Computed values

MS1 predicts that Y3Ir2Pd [Cmmm] has a near-Fermi-level density of states (DOS, window half-width ≈ 0.4 eV) of 0.422 states/eV per atom. HSE predicts that a film, in (101) orientation, of WSi (approximately 11 Å thick, with Al on the outermost Si sites) has a WF of 4.67 eV. GGA-PBEsol gives LaRh6Se8 [R-3] a near-Fermi-level density of states (DOS, window half-width ≈ 0.4 eV) of 0.476 states/eV per atom. HISS gives the (10-10) Cu2Si surface [P-62m] (9.9-Å-thick slab) (remark: doubtful: it includes the strain energy of another functional's geometry) a surface energy γ of 1.18 J/m^2. r2SCAN+rVV10 predicts that IrNi3B2 [C2/m] has a cell volume per atom of 10.1 Å³/atom. HSE gives a Ge_P center (next to 1 P) in Ba5P4 [Cmce] (substituted fraction x = 1/16) a calculated highest occupied to lowest unoccupied eigenvalue gap of 0.654 eV, a cell spin magnetic moment of 1 Bohr magnetons and a maximum atom-resolved spin moment of 0.203 Bohr magnetons. BEEF-vdW predicts that the (001) Pt6Cu5As surface [Immm] (11.8-Å-thick slab) has a WF of 5.28 eV. HSE gives the (010) Y2ScAlO6 surface [P2_1/c] (11.1-Å-thick slab) an electron affinity χ of 2.05 eV. GGA-PBEsol gives Sr5AgZn4 [P4/mmm] (remark: without LO-TO splitting) a highest Γ-point phonon frequency of 121 cm^-1. GGA-PBEsol predicts that a neutral V_B center (next to 1 As and 3 P) in B4P3As [Amm2] (32-atom supercell) (remark: doubtful) has a cell spin magnetic moment of 0.436 Bohr magnetons and a maximum atom-resolved spin moment of 0.042 Bohr magnetons. r²SCAN predicts that In7P2As2Sb3 [R3m] has a lattice parameter a of 4.414 Å and a c of 75.88 Å. HSE predicts that 2H delafossite silver aluminium oxide has a calculated maximum gap around the Fermi energy of 2.932 eV and a calculated highest occupied to lowest unoccupied eigenvalue gap of 2.932 eV. As measured, AgAlO2 (Pna21) has an optical gap of 2.8 eV (give or take 0.1, at an unstated temperature, by diffuse reflectance, on a powder). HISS predicts that a Si_C center (site 5 of 5) in ordered Ta0.2Nb1.8C [P3m1] (dopant: Si, 6.67%) has a near-Fermi-level density of states (DOS, window half-width ≈ 0.4 eV) of 0.250 states/eV per atom. DFT-LDA gives the (11-20) SrAuAs surface [P6_3/mmc] (8.9-Å-thick slab) a valence band maximum below the vacuum level of 3.86 eV. Stillinger-Weber (force field) predicts that Zn5Hg3Se4Te4 [Cm] has a cell volume per atom of 27.4 Å³/atom. HISS gives the (110) Ti2NiAu surface [P4mm] (4.5-Å-thick slab) a near-Fermi-level density of states (DOS, window half-width ≈ 0.2 eV) of 0.423 states/eV per atom. sX-LDA predicts that the (0001) AcAt3 surface [P6_3/m] (9.8-Å-thick slab) has a valence band maximum below the vacuum level of 6.46 eV. r²SCAN predicts that Ca2Sc2AlSe6 [C2/m] has an average distance d_avg from Sc to the 6 nearest atoms of 2.734 Å and an average distance d_avg from Al to the 6 nearest atoms of 2.629 Å. r2SCAN+rVV10 predicts that a Cl_O center (next to 3 Ge) in ordered Ge0.5Si0.5O2 [Pmmm] (substituted fraction x = 1/32) (remark: doubtful: it includes the strain energy of another functional's geometry) has a ΔE_sub of 8.55 eV. HSE predicts that an Ir_Rh center in Rh2CuGe [Fm-3m] (substituted fraction x = 1/16) has a near-Fermi-level density of states (DOS, window half-width ≈ 0.4 eV) of 0.266 states/eV per atom. GGA-PBEsol gives a neutral Y vacancy in YSc7 [Fm-3m] (32-atom cell, Y-rich) a formation enthalpy of 1.99 eV. GGA-PBEsol predicts that Rh3Sn4 [R-3m] has a near-Fermi-level density of states (DOS, window half-width ≈ 0.2 eV) of 0.439 states/eV per atom, a Voigt–Reuss–Hill shear modulus of 43.16 GPa, an E_Hill of 116.7 GPa, an elastic stiffness constant C11 of 168.9 GPa, an elastic stiffness constant C12 of 122.3 GPa and an elastic stiffness constant C13 of 102.7 GPa. DFT-LDA predicts that the (010) BeZn2S3 surface [Imm2] (5.5-Å-thick slab) (remark: doubtful: the result may owe much to the strain of another method's geometry) has a calculated Eg^dir of 2.514 eV. HSE03 gives the (10-10) Ca3PdIn3Sn2 surface [P-62m] (6.5-Å-thick slab) a WF of 3.75 eV.